DFT results

At the rigid-ion Morse (force field) level, cubic ordered Mg0.5Zn0.5O (space group Fd-3m) shows a total-energy difference E − E(ordered R-3m) of 0.001 meV atom⁻¹.

According to PBE+D3(BJ), rhombohedral VAuO2 (space group R-3m) (ε_[0001] = +1.5%, uniaxial) has a magnetization M of 0.25 μB/atom.

At the SCAN level, orthorhombic titanium orthosilicate (TiSiO4) (space group Cmmm) shows a directionally averaged hole effective mass (harmonic mean) of 1.740 m₀, a G_Hill of 150.6 GPa, an E_Hill of 380.6 GPa, an isotropic Poisson ratio (VRH) of 0.264 and a polycrystalline P-wave velocity of 10.49 km s⁻¹.

At the rev-vdW-DF2 level, trigonal B2NSb (space group P-3m1) shows a theoretical density of 5.564 g/cm³, an average nearest-neighbor distance of 2.127 Å, an a-axis length of 2.825 Å, a c-axis length of 6.798 Å and a mean distance between the antimony site and the 6 closest atoms of 2.825 Å.

According to PET-MAD-S 1.6 (machine-learned potential), wurtzite lithium bromide (ε_[1-100] = -3%, uniaxial) has a strain energy per atom of 1.260 meV atom⁻¹ and a uniaxial stress (tension positive) of -0.521 GPa.

According to MACE-MPA-0 (machine-learned potential), HgZnSTe (space group R3m) has a compression modulus of 37 GPa.

At the DFT-PBE level, orthorhombic GaAlAg2Se4 (space group Ama2) shows a formation energy per atom of -0.46 eV/atom.

According to revPBE, tetragonal IrRu (space group P4/mmm) ([001]–[110] shear strain: +2.25%) has a wavenumber of the lowest-lying optical phonon at the Brillouin zone centre (negative if imaginary) of 124.8 1/cm.

At the PET-OMAD-S (machine-learned potential) level, orthorhombic lithium magnesium nitride shows a volume of 10.4 Å³ per atom.

When ZrN (Fm-3m) is measured, the C44 is 138 GPa (295 K, neutron scattering), the Poisson's ratio is 0.22 (sound velocity) and the Debye temperature is 515 K (B1, calorimetric, computed per mole of metal atoms, not per mole of all atoms, low-temperature specific heat). According to BLYP, rock-salt zirconium nitride has an elastic stiffness coefficient c44 of 112.1 GPa, an isotropic Poisson ratio (VRH) of 0.254, a polycrystalline P-wave velocity of 7.688 km s⁻¹, a polycrystalline transverse sound velocity of 4.412 km s⁻¹ and an elastic-constant Debye temperature TD of 627.3 K.

According to optB88-vdW, Sr2TiSnO6 (space group I4/m) has a theoretical minimum direct band gap of 2.644 eV.

At the PW91 level, tetragonal NbAlPb2O6 (space group P4/mmm) (remark: doubtful) shows a me* of 0.40 m₀.

According to DFT (LDA), rhombohedral SnAu5 (space group R32) (ε_[1-100] = -4.5%, uniaxial) has a density of states N(E) averaged over approximately EF ± 0.2 eV of 0.237 states/eV per atom, a strain energy per atom of 14.64 meV atom⁻¹ and a uniaxial stress (tension positive) of -7.019 GPa.

Experimentally, GdAs (Fm-3m) has a volume of 25.08 Å³/atom (diffraction). At the SevenNet-0 (machine-learned potential) level, rock-salt gadolinium arsenide shows a volume of 25.6 Å³ per atom.

At the DFT-PBEsol level, trigonal Al3Ga2InN6 (space group P3m1) (-0.8% biaxial strain parallel to (11-20)) shows a relative change in the (11-20) interplanar spacing of 0.573 %.

According to SevenNet-l3i5 (machine-learned potential), monoclinic GaYO3 (space group C2/m) has a G_Hill of 51.36 GPa and an E_Hill of 135.9 GPa.

According to DFT-PBE, tetragonal NiPdEuAs2 (space group P4/nmm) (in the EuPdPtAs2 lattice) has a theoretical E_gap of 0.00 eV.

According to rVV10, tetragonal Ca3H2I4 (space group I4/mmm) has a theoretical E_gap of 2.02 eV.

At the DFT-PBE level, rhombohedral BiNa2SbO6 (space group R3) (+0.5% biaxial strain parallel to (0001)) shows a volume of 14.5 Å³ per atom.

At the PET-OMat-S+D3(BJ) (machine-learned potential) level, trigonal ordered Na0.5Li2.5As (space group P3m1) shows a formation energy per atom of -0.69 eV/atom.

According to DFT-r2SCAN, Ge3Si3N8 (space group Cc) (at 20 GPa) has a maximum first-shell bond length around silicon of 1.720 Å and a ΔV/V0 of -8.024 %.

At the PBE+D2 level, tetragonal AgTi2 (space group I4/mmm) (P = 1.5 GPa) shows a density of states N(E) averaged over approximately EF ± 0.2 eV of 0.719 states/eV per atom and a mean carrier speed at the Fermi energy of 3.280 10⁵ m/s.

According to DFT-r2SCAN, rock-salt cadmium telluride has a N(EF) of 0.400 states/eV per atom, a mean carrier speed at the Fermi energy of 4.620 10⁵ m/s and an energy relative to wurtzite of 166.6 meV atom⁻¹.

At the DFT-r2SCAN level, CrFeCo2N4 (space group Cm) (-1.5% biaxial strain in the (001) plane) shows a maximum first-shell bond length around nitrogen of 1.870 Å and a relative change in the (001) interplanar spacing of 2.023 %.